Simulation summary

1. HfSnO4 (No. 65), -1% (001) biaxial strain: PET-OMat-S (machine-learned potential) V/N 12.5 Å³ per atom
2. alpha-lithium aluminate, [0001] axis strained uniaxially by -1.5%: GGA-PBEsol V/N 8.1 Å³ per atom; vs measured: unstrained LiAlO2 (P41212): volume 10.43 Å³/atom (345 K, diffraction)
3. MgPb2Zn3Se6 (P31m): DFT-LDA theoretical lowest direct bandgap 0.548 eV
4. BaSr2Ru3O9 (No. 65): GGA-PBE net magnetization 0.36 μB per atom
5. NiAs-type titanium arsenide: GGA-PBEsol density of states within about 0.2 eV of the Fermi energy 0.822 states/eV per atom, average Fermi velocity 2.733 10⁵ m/s
6. PbBe3O4 (P-62c): MACE-MPA-0 (machine-learned potential) single-crystal elastic constant C44 42.75 GPa, ν_VRH 0.295, isotropic aggregate VP 6.070 km s⁻¹, shear sound speed (polycrystalline) 3.274 km s⁻¹, Debye temperature from elastic wave velocities 493.4 K
7. BaSrRu2O6 (No. 123): RPBE density of states within about 0.2 eV of the Fermi energy 0.486 states/eV per atom, spin polarization near EF -0.22 %, largest local spin magnetic moment μ_spin 1.209 Bohr magnetons
8. SmCo2Ge2 (No. 139), -2.4% (001) biaxial strain: GGA-PBEsol density of states within about 0.2 eV of the Fermi energy 1.909 states/eV per atom, spin polarization near EF 74.80 %, largest local spin magnetic moment μ_spin 5.375 Bohr magnetons, strain-induced change in total energy 12.19 meV/atom, average in-plane stress (tensile positive) -5.035 GPa
9. Al3As2Sb (P3m1): MACE-MPA-0 (machine-learned potential) Voigt–Reuss–Hill shear modulus 29.27 GPa, E_Hill 76.67 GPa, single-crystal elastic constant C11 111.2 GPa, single-crystal elastic constant C12 45.44 GPa, single-crystal elastic constant C13 41.94 GPa, single-crystal elastic constant C33 123.8 GPa
10. TiSiO4 (Cmmm): PBE0 theoretical E_gap 3.41 eV
11. ScAlPAs (Pmn21), on the lattice of InAlPAs: GGA-PBEsol average nearest-neighbor distance 2.452 angstrom, mean Sc-site bond distance (CN = 4) 2.583 angstrom
12. AuZn3 (Pm-3m): GGA-PBE single-crystal elastic constant C44 10.46 GPa, ν_VRH 0.434, isotropic aggregate VP 3.270 km s⁻¹, shear sound speed (polycrystalline) 1.119 km s⁻¹, Debye temperature from elastic wave velocities 151.9 K
13. Sr2Hg4CdIn (No. 166): GGA-PBEsol unit cell dimension a 5.222 angstrom, unit-cell parameter c 25.75 angstrom, volumetric mass density 9.872 g/cc, average nearest-neighbor distance 3.182 angstrom
14. Mn2Ni4ZnGe (C2/m), -2.4% uniaxial strain along [001]: GGA-PBEsol net magnetization 1.00 μB per atom
15. BaMnS3 (No. 194), nonmagnetic calculation: GGA-PBE unit cell dimension a 6.648 angstrom, unit-cell parameter c 5.572 angstrom, volumetric mass density 4.492 g/cc, average nearest-neighbor distance 2.505 angstrom
16. TaNbO5 (No. 8): GLLB-SC hole eff. mass (directional harmonic avg.) 1.516 m_0